DFT-PBEsol predicts that Ni2Pt3Fe2 (I4mm, No. 107) has a volume of 12.8 Å³/atom.
WC predicts that Ru2SrGe2 (I4/mmm, No. 139) has a density of states within about 0.2 eV of the Fermi level of 0.430 states/eV per atom.
DFT-r2SCAN gives FeLaSi3 (I4mm, No. 107) (-4.5% axial strain along [110] at fixed cross-section) a density of states within about 0.2 eV of the Fermi level of 0.425 states/eV per atom and a uniaxial stress, positive in tension of -11.16 GPa.
DFT (LDA) predicts that GaPtHfLi (F-43m, No. 216) has a hole mass (harmonic mean over directions) of 0.629 m_e.
PET-OMat-S (machine-learned potential) predicts that In3Co4Y2 (P-3m1, No. 164) has a formation energy of -0.10 eV/atom.
DFT-PBEsol predicts that Zn4S2SeTe (Pm) (-1.6% biaxial strain in the (001) plane) has a calculated band gap of 0.60 eV.
MACE-MPA-0 (machine-learned potential) predicts that MoRuSi (P-6m2) has a lowest optical phonon at the zone centre (negative if imaginary) of 108.5 cm⁻¹.
DFT-r2SCAN gives Y4SrSe5 (R-3m, No. 166) ([0001], [1-100] shear strain component = +1.5%) a mean distance to the nearest neighbour of 2.881 Å, a shortest distance from Sr to its first shell of neighbours of 3.035 Å and a longest distance from Sr to its first shell of neighbours of 3.075 Å.
PET-OMat-S (machine-learned potential) gives Ti4TaGe5 (P4/mmm) a formation energy of -0.31 eV/atom.
DFT-r2SCAN gives PtTl2F6 (P-3m1) (-1.5% uniaxial strain along [1-100]) a volume of 16.1 Å³/atom.
As measured, MnS (F-43m) at ambient pressure has a volume of 21.95 Å³/atom (diffraction). DFT-PBEsol predicts that γ-manganous sulfide (pressure: 6 GPa) (remark: not the ground state) has a volume of 12.2 Å³/atom.
In experiments on NiReBa2O6 (six-layer hexagonal, P3m1), the ordered moment is 1.6 μB (for Ni, along c, neutron powder diffraction). DFT (LDA) gives NiReBa2O6 (Fm-3m, No. 225) a largest spin moment on one atom of 1.300 μB.
PBEsol+DMFT predicts that Al6RuCo (R3m, No. 160) has a largest lasting moment of a d shell in the paramagnet of 0.515 μB, a largest instantaneous moment of a d shell of 1.540 μB and a mass enhancement of the quasiparticles of 1.475.
AM05 gives CaC2 (I4/mmm) (+4.5% biaxial strain in the (001) plane) a calculated band gap of 1.50 eV.
As measured, SiC (cubic, F-43m) has a smallest direct gap of 6.0 eV (300 K). r2SCAN50 gives carborundum (P3m1, No. 156) a calculated smallest direct gap of 6.628 eV.
mTASK predicts that stillwellite-type calcium borophosphate has a hole mass (harmonic mean over directions) of 1.298 m_e.
DFT-r2SCAN gives Sn3SiC (Ima2, No. 46) a formation energy of 0.50 eV/atom.
DFT-r2SCAN gives AlHg2AuS4 (I-42m, No. 121) a calculated band gap of 0.28 eV.
DFT-r2SCAN predicts that Ba3Mg4La (P4/mmm) has a volume of 38.8 Å³/atom.
DFT-PBEsol predicts that ordered MgS0.25Te0.75 (R3m, No. 160) has an elastic constant C13 of 27.56 GPa, an elastic constant C33 of 67.73 GPa, an elastic constant C44 of 10.18 GPa, a Poisson's ratio (Hill average) of 0.357, a longitudinal speed of sound in a polycrystal of 4.010 km/s and a transverse speed of sound in a polycrystal of 1.890 km/s.
In the lab, GaNbO4 (C2/m) shows a = 12.66, b = 3.792, c = 6.615 Å (diffraction, on the paper's own axes). DFT-HSE06 gives GaNbO4 (C2/m) a lattice constant a of 12.50 Å, a lattice constant b of 3.779 Å, a lattice constant c of 6.611 Å, a density of 5.063 g/cm³, a mean distance to the nearest neighbour of 1.876 Å and a β of the conventional cell of 107.9 °.
DFT-r2SCAN gives Al3CrTi2Sc2 (I-4m2, No. 119) a density of 3.921 g/cm³, a mean distance to the nearest neighbour of 2.759 Å, a lattice constant a of 4.571 Å, a lattice constant c of 12.92 Å and a mean distance from the Cr site to its 8 nearest neighbours of 2.755 Å.
DFT-r2SCAN gives In2AlGaP2As2 (Ima2) a volume of 24.2 Å³/atom.
HSE06+D3(BJ) predicts that As10Te3 (R-3m, No. 166) (pressure: 6 GPa) (remark: doubtful) has a density of states within about 0.4 eV of the Fermi level of 0.161 states/eV per atom.
SevenNet-0 (machine-learned potential) gives Pd18Mo2MgLi3 (I4mm, No. 107) a bulk modulus of 133 GPa.
DFT-r2SCAN gives Zn7Ru (Fm-3m, No. 225) a volume of 13.8 Å³/atom.
HSEsol predicts that cobalt disilicide (I4/mcm, No. 140) has a calculated band gap of 0.00 eV.
PET-OMAD-S (machine-learned potential) gives Mo4Cu3 (Fmmm) (+3.6% uniaxial strain along [001]) an energy relative to the unstrained cell of 10.04 meV/atom and a uniaxial stress, positive in tension of 6.573 GPa.
Experiment gives MoSe2 (1H monolayer, P63/mmc) an electron mass of 0.8 m_e (monolayer, temperature dependence of Shubnikov-de Haas oscillation amplitude). DFT (LDA) predicts that MoSe2 (P-6m2) (at 4 GPa) has an electron effective mass of 0.48 m_e.
rev-vdW-DF2 predicts that InGa3Te2Se2 (Cm) (-1% uniaxial strain along [010]) has a volume of 29.0 Å³/atom.
DFT-r2SCAN gives Pt3Ni3Mg2 (Pmmm) a density of 12.35 g/cm³, a mean distance to the nearest neighbour of 2.634 Å, a lattice constant a of 3.851 Å, a lattice constant b of 3.884 Å, a lattice constant c of 7.279 Å and a mean distance from the Mg site to its 12 nearest neighbours of 2.682 Å.
In experiments on N2 (Pa-3), the optical gap is 8.5 eV (film, 6 K, VUV absorption). HSE06+D3 predicts that elemental nitrogen (Immm, No. 71) (pressure: 4.5 GPa) has a calculated smallest direct gap of 9.204 eV and a median energy of the optical transitions of 13.29 eV.